Computed values

| Formula | Symmetry | System | Method | Remark | Result | measured |
|---|---|---|---|---|---|---|
| BiSbSe2Te | R3m | - | HSE06@PBE | doubtful: the gap is so narrow that the bands may be crossed or inverted | calculated min. direct gap 0.034 eV | BiSbSe2Te (tetradymite solid solution, R-3m): band gap 0.3 eV (77 K, scanning tunneling spectroscopy) |
| orthorhombic FeS2 | - | - | GW (G0W0 from PBE) | - | calculated min. direct gap 1.135 eV | - |
| Pb3ZrTi2O9 | P4/mmm | - | GGA-PBEsol | - | calculated min. direct gap 1.593 eV | - |
| PbBi2Sb2Te7 | P3m1 | - | HSE06@PBE | doubtful: the step to a band edge, which was taken from another method's bands, may not hold here | calculated min. direct gap 0.393 eV | - |
| In2Al3As5 | R3m | (0001) biaxial strain, ε = +3% | GW (G0W0 from PBE) | - | calculated min. direct gap 1.311 eV | - |
| Bi2S3 | - | 2D form, constrained to the Bi2Se3 lattice | GGA-PBEsol | - | calculated min. direct gap 1.248 eV | - |
| gamma-HMnO2 | - | external pressure of 8 GPa | HSE06 hybrid DFT | - | calculated min. direct gap 3.124 eV; maximum atom-resolved spin moment 3.735 μB | - |
| InGa2AlO6 | R3 | - | HSE06@PBE | - | calculated min. direct gap 4.554 eV | - |
| MgCdB4C4 | P2/m | - | HSE06@PBE | - | calculated min. direct gap 1.748 eV | - |
| GeSiO4 | P21 | +1.5% [001]/[010] shear strain | HSE06@PBE | - | calculated min. direct gap 5.907 eV | - |
| C | Fd-3m | +0.75% biaxial strain in the (111) plane | GGA-PBEsol | - | calculated min. direct gap 5.437 eV | unstrained C (diamond, Fd-3m): smallest direct gap 7.3 eV |
| KH3F4 | R-3c | ε_[1-100] = +3%, uniaxial | HSE06@PBE | - | calculated min. direct gap 9.569 eV | - |